DFT results

Na2O in Fm-3m, -3% uniaxial strain along [001]; DFT (PBEsol); cell volume per atom 14 Å³ per atom [experiment: unstrained Na2O (Fm-3m): volume = 14.25 Å³/atom (diffraction)]